{"formula": "BaAlIn3", "sg": "I4mm", "xc": "HSEsol", "computed band gap [eV]": 0.0}
{"formula": "InGaPAs", "sg": "P3m1", "xc": "PET-OMAD-S (machine-learned potential)", "elastic constant C44 [GPa]": 26.90, "Poisson's ratio (Hill average)": 0.281, "Vickers hardness (empirical estimate) [GPa]": 4.833, "longitudinal speed of sound in a polycrystal [km/s]": 4.582, "transverse speed of sound in a polycrystal [km/s]": 2.528, "elastic Debye temperature [K]": 290.5}
{"formula": "BaSrAl2Ga2O8", "sg": "P-3", "case": "+1% equibiaxial strain in (0001)", "xc": "PBEsol", "volume [Å³ per atom]": 14}
{"formula": "LiCuInAlTe4", "sg": "I-4", "case": "+2% uniaxial strain along [110]", "xc": "GLLB-SC", "computed smallest direct gap [eV]": 2.294}
{"formula": "WCu5", "sg": "C2/m", "xc": "r2SCAN", "density [g/cm³]": 11.27, "mean distance to the nearest neighbour [Å]": 2.461, "lattice constant a [Å]": 8.263, "lattice constant b [Å]": 4.223, "lattice constant c [Å]": 5.129, "β of the conventional cell [°]": 124.3}
{"formula": "GaTaO4", "sg": "Cmmm", "case": "uniaxial strain ∥ [010]: +1%", "xc": "r2SCAN", "volume [Å³ per atom]": 11}
{"formula": "HfTi2Au2NiAl3", "sg": "Amm2", "xc": "r2SCAN+rVV10", "density of states within about 0.2 eV of the Fermi level [states/eV per atom]": 0.439}
{"formula": "LaCu2Al3", "sg": "P6/mmm", "xc": "r2SCAN", "resistivity times mean free path, ρλ (along c) [10⁻¹⁶ Ω m²]": 20.89}
{"formula": "ScCu2Al3", "sg": "P6/mmm", "xc": "HSE03", "computed band gap [eV]": 0.0}
{"formula": "Mg2InPN4", "sg": "Pmn2_1", "xc": "r2SCAN", "static dielectric constant": 9}
{"formula": "Ba3SrCl4Br4", "sg": "I4mm", "xc": "PBEsol", "formation energy [eV per atom]": -2.5}
{"formula": "Pb3MgSnTe5", "sg": "R3m", "xc": "SG4", "volume [Å³ per atom]": 31}
{"formula": "Sc5N4", "sg": "R-3m", "xc": "HSE06+D3(BJ)", "computed band gap [eV]": 0.0}
{"formula": "AlSiCN", "sg": "P3m1", "case": "uniaxial strain ∥ [11-20]: -1.6%", "xc": "PET-OMAD-S (machine-learned potential)", "volume [Å³ per atom]": 10}
{"formula": "Mg2VN3", "sg": "C2/c", "xc": "optB86b-vdW", "hole mass (harmonic mean over directions) [m_e]": 0.491}
{"formula": "InGa3As4", "sg": "Pm", "xc": "r2SCAN", "volume [Å³ per atom]": 24}
{"formula": "LaScO3", "sg": "P-6m2", "measured": "LaScO3 (Pnma): refractive index 2.15 (film, ellipsometry at 400 nm)", "xc": "r2SCAN", "mean electronic relative permittivity": 3.676, "long-wavelength refractive index (mean over directions)": 1.917}
{"formula": "TiTa7", "sg": "P4/mmm", "xc": "r2SCAN+rVV10", "computed band gap [eV]": 0.0}
{"formula": "Sc2Co3Ga", "sg": "R-3m", "case": "under 5 GPa pressure", "xc": "r2SCAN", "remark": "without LO-TO splitting", "highest zone-center phonon frequency [cm⁻¹]": 364}
{"formula": "L12 Ni3Pd", "sg": "Pm-3m", "measured": "Ni0.75Pd0.25 (alloy, Fm-3m): saturation moment per atom 0.59 μB", "xc": "WC", "net magnetic moment [μB per atom]": 0.6}
{"formula": "In4NPSb2", "sg": "I-4", "xc": "r2SCAN50", "volume [Å³ per atom]": 25}
{"formula": "LuCoC2", "sg": "Amm2", "case": "[001], [010] shear strain component = +1.5%", "xc": "PBEsol", "lowest optical phonon at the zone centre (negative if imaginary) [cm⁻¹]": 175.8}
{"formula": "BeCd2Zn3Te6", "sg": "P3m1", "xc": "HSE06", "lowest optical phonon at the zone centre (negative if imaginary) [cm⁻¹]": 23.24}
{"formula": "CdZn3Se4", "sg": "P-4m2", "case": "-0.75% equibiaxial strain in (110)", "xc": "Stillinger-Weber (force field)", "energy relative to the unstrained cell [meV/atom]": 0.761, "mean in-plane stress, positive in tension [GPa]": -0.680}